DFT results

When monoclinic ordered Sc0.2Ga0.4Al0.4N (Cm, no. 8) is calculated with HSE06 (remark: doubtful: it includes the strain energy of another functional's geometry), the energy relative to the C2/m order is -1.681 meV/atom.
When GeSi11 (C2) (+1.5% shear strain between [100] and [010]) is calculated with HSE06@PBE, the calculated band gap is 1.1 eV.
We ran revTPSS on monoclinic MnFe2 (C2/m, no. 12) and found that its net moment is 0.0 μB/atom.
When tetragonal ordered Cd0.5Zn0.5Te (P-4m2, no. 115) is calculated with MACE-MPA-0 (machine-learned potential), the volume is 33 Å³/atom.
When trigonal ordered BeZnS1.5Se0.5 (P3m1, no. 156) is calculated with PET-OMat-S (machine-learned potential), the energy of formation is -0.8 eV/atom.
When monoclinic Ga4HfO8 (C2/m, no. 12) is calculated with GFN1-xTB (tight binding) (remark: without LO-TO splitting), the top optical phonon is 653 cm-1.
When hexagonal Na2Pt (P6_3/mmc, no. 194) (under biaxial strain of +1% in the (10-10) plane) is calculated with LDA, the energy relative to the unstrained cell is 0.756 meV/atom and the mean in-plane stress, positive in tension is 0.655 GPa.
When orthorhombic TiVGe2 (Pmm2, no. 25) is calculated with r2SCAN, the energy of formation is -0.3 eV/atom.
We ran r2SCAN+D3(BJ)-ATM on trigonal WRuN2 (P3m1, no. 156) and found that its volume is 10 Å³/atom.
When AuCu3 (Pm-3m) is measured, the bulk modulus is 152 GPa. When L12 AuCu3 is calculated with r2SCAN, the bulk modulus is 163 GPa.
When TaWS2Se2 (P3m1) (at 6 GPa) is calculated with r2SCAN, the density of states within about 0.2 eV of the Fermi level is 0.414 states/eV per atom.
When a freestanding sheet of PbO (same cell size and shape as SnO) is calculated with HSE06@PBE, the calculated band gap is 3.7 eV.
We ran rev-vdW-DF2 on W2Ta2S5Se3 (P3m1) (remark: doubtful: it includes the strain energy of another functional's geometry) and found that its energy of formation is -0.9 eV/atom.
When β-LiAl (Fd-3m, no. 227) is calculated with rSCAN, the volume is 16 Å³/atom.
When rhombohedral In2Al5P7 (R3m, no. 160) is calculated with PBEsol, the volume is 22 Å³/atom.
When hexagonal NbW2MoS8 (P-6m2, no. 187) is calculated with PBE+D3(BJ), the lattice constant a is 3.187 Å, the lattice constant c is 24.04 Å, the density is 6.385 g/cm³ and the mean distance to the nearest neighbour is 2.419 Å.
When BaSrTi2O6 (Fm-3m) is calculated with LDA, the volume is 12 Å³/atom.
Experiment gives AlN (P63mc) a formation enthalpy of -1.648 eV/atom (298.15 K). When wurtzite AlN (P6_3mc, no. 186) is calculated with r2SCAN+rVV10, the energy of formation is -1.7 eV/atom.
When cubic PdRu3 (Pm-3m, no. 221) is calculated with PET-OMat-S (machine-learned potential), the bulk modulus is 264 GPa.
When CuSb2VO6 (P21/c) is calculated with PBE+U, the net moment is 0.0 μB/atom.
When monoclinic LiAgCSe3 (Cc, no. 9) is calculated with PBEsol, the density is 4.894 g/cm³, the mean distance to the nearest neighbour is 2.098 Å, the lattice constant a is 10.82 Å, the lattice constant b is 6.330 Å, the lattice constant c is 7.866 Å and the β of the conventional cell is 113.6 °.
We ran WC on rutile-type TaO2 (remark: doubtful: it includes the strain energy of another functional's geometry) and found that its energy of formation is -2.8 eV/atom.
When Zn3Sb2O8 (P21/c) is calculated with MACE-MPA-0 (machine-learned potential), the volume is 14 Å³/atom.
We ran CHGNet 0.3.0 (machine-learned potential) on tetragonal TiWO5 (I4mm, no. 107) (remark: without LO-TO splitting) and found that its top optical phonon is 1005 cm-1.
We ran r2SCAN on WRuCuAl (Pmmm) (at 7.5 GPa) and found that its density of states within about 0.2 eV of the Fermi level is 0.402 states/eV per atom and its mean Fermi velocity is 5.675 10⁵ m/s.
We ran vdW-DF-cx on rhombohedral IrCo3 (R-3m, no. 166) and found that its calculated band gap is 0.0 eV.
We ran r2SCAN+D3(BJ) on monoclinic ZnGa6SiN8 (Pm, no. 6) (external pressure of 12 GPa) and found that its calculated band gap is 2.5 eV.
We ran SevenNet-0 (machine-learned potential) on tetragonal Ba3Ru2O7 (I4/mmm, no. 139) and found that its lowest optical phonon at the zone centre (negative if imaginary) is 60.59 cm⁻¹.
We ran PBEsol on half-Heusler MgCuBi (F-43m) (+2.25% biaxial strain in the (110) plane) and found that its density of states within about 0.2 eV of the Fermi level is 0.209 states/eV per atom, its mean Fermi velocity is 7.465 10⁵ m/s, its energy relative to the unstrained cell is 6.961 meV/atom and its mean in-plane stress, positive in tension is 2.365 GPa.
Experimentally, unstrained MgAl2O4 (cubic spinel, Fd-3m) has a highest zone-centre phonon of 782 cm⁻¹ (single crystal, Raman spectroscopy). When orthorhombic MgAl2O4 (Imma, no. 74) (under biaxial strain of +2.4% in the (010) plane) is calculated with rigid-ion Morse (force field) (remark: without LO-TO splitting), the top optical phonon is 846 cm-1.
We ran r2SCAN on K3NaTe2O8 (P-3m1) and found that its elastic constant C33 is 89.22 GPa, its elastic constant C44 is 9.68 GPa, its Poisson's ratio (Hill average) is 0.286, its longitudinal speed of sound in a polycrystal is 3.814 km/s, its transverse speed of sound in a polycrystal is 2.087 km/s and its elastic Debye temperature is 267.7 K.
When a sheet of CdGeBr6 is calculated with r2SCAN, the ionization energy is 7.3 eV.